Computed values

When BeW2N4 (space group R3m) is calculated with HSE06, the calculated band gap is 1.21 eV.
When KBa2Mn2As3 (space group Cmcm) is calculated with HSE06, the calculated band gap is 1.27 eV.
We ran HSE06 on copper metaphosphate (space group C2/c, No. 15) and found that its calculated band gap is 4.61 eV.
We ran r²SCAN on Fe5Si3 (space group I4/mcm) (no spin) and found that its calculated band gap is 0.00 eV. Experiment gives Fe5Si3 (P63/mcm) a band gap of 0 eV (metallic, no gap).
We ran PBEsol on GaMn₄V₃ (space group Im3̄m, No. 229) and found that its calculated band gap is 0.00 eV.
When AgMoAsS (space group Pmn2₁, No. 31) is calculated with HSE06, the calculated band gap is 0.35 eV.
When Mo₂Sr₂O₅ (space group Cmmm, No. 65) is calculated with r²SCAN, the calculated band gap is 0.00 eV.
When trigonal cesium antimony bromide is calculated with r2SCANh, the calculated band gap is 2.57 eV. When it is measured, the optical gap is 2.31 eV (layered vacancy-ordered perovskite, powder, UV-vis reflectance).
When Sr₄O₆S₂ (space group P1, No. 1) is calculated with r²SCAN, the calculated band gap is 2.68 eV.
When MnTa₄C₅ (space group R3̄m, No. 166) is calculated with r²SCAN, the calculated band gap is 0.00 eV.
When WHfO₅ (space group P1̄, No. 2) is calculated with HSE06+D3, the calculated band gap is 3.39 eV.
When VMgBaF₆ (space group P3̄1m, No. 162) is calculated with r2SCAN+U, the calculated band gap is 2.52 eV.
When Ga₂PdSe₄ (space group P4₂/mnm, No. 136) is calculated with r2SCAN+rVV10, the calculated band gap is 0.91 eV.
We ran PBE0 on Sr2CuTaO6 (space group R-3) and found that its calculated band gap is 3.28 eV.
When Ga5RuO4 (space group C2/m) is calculated with r²SCAN, the calculated band gap is 0.00 eV.
We ran GW (G0W0@r2SCAN) on Rb₃AsTeSeS₂ (space group P2₁/c, No. 14) (start: r²SCAN) and found that its calculated band gap is 3.60 eV.
We ran r²SCAN on Al₂Au₂Sc (space group C2/m, No. 12) (spin polarization neglected) and found that its calculated band gap is 0.00 eV.
When Tl6Mg5PdO16 (space group P2/m) is calculated with r2SCANh, the calculated band gap is 1.60 eV.
When Pd₄CoNb (space group P4/nmm, No. 129) is calculated with r²SCAN, the calculated band gap is 0.00 eV.
When potassium cyanide (space group P1, No. 1) is calculated with an optimally tuned hybrid, the calculated band gap is 5.97 eV.
When CuPd₂Ni (space group P4/mmm, No. 123) is calculated with r²SCAN, the calculated band gap is 0.00 eV.
We ran PBEsol on NbMnGe (space group P-62m) and found that its calculated band gap is 0.00 eV.
When YMn₂CmO₃Te₂ (space group C222, No. 21) is calculated with r2SCANh, the calculated band gap is 1.93 eV.
When Zn2GaAlSb2Se2 (space group P21) is calculated with HSE06, the calculated band gap is 1.92 eV.